With PET-OMat-S (machine-learned potential), we obtain for Mn3Ni6InGa2 (P-3m1) a second-order elastic constant C11 of 252.7 GPa, a second-order elastic constant C12 of 111.8 GPa, a second-order elastic constant C13 of 85.17 GPa, a second-order elastic constant C33 of 260.3 GPa and a second-order elastic constant C44 of 32.46 GPa. When WCaO4 (I41/a) is measured, the C11 is 143.87 GPa (single crystal), the C12 is 63.5 GPa (300 K, ultrasound velocities), the C13 is 41 GPa (scheelite, single crystal, 298 K), the C33 is 128 GPa (single crystal, 293 K) and the C44 is 33.5 GPa (tetragonal, single crystal, 298 K). With PET-OMat-S+D3(BJ) (machine-learned potential), we obtain for scheelite WCaO₄ a second-order elastic constant C11 of 145.3 GPa, a second-order elastic constant C12 of 69.17 GPa, a second-order elastic constant C13 of 45.92 GPa, a second-order elastic constant C33 of 128.4 GPa and a second-order elastic constant C44 of 25.87 GPa. With PET-OMat-S (machine-learned potential), we obtain for rhombohedral Al₂Cu₃Co (#166) a second-order elastic constant C11 of 105.3 GPa, a second-order elastic constant C12 of 104.2 GPa, a second-order elastic constant C13 of 91.97 GPa, a second-order elastic constant C33 of 114.1 GPa and a second-order elastic constant C44 of 19.40 GPa. Calculations on tetragonal In₄CuAg (#97) with PET-OMat-S (machine-learned potential) yield a second-order elastic constant C11 of 64.15 GPa, a second-order elastic constant C12 of 41.66 GPa, a second-order elastic constant C13 of 49.27 GPa, a second-order elastic constant C33 of 68.56 GPa and a second-order elastic constant C44 of -3.81 GPa.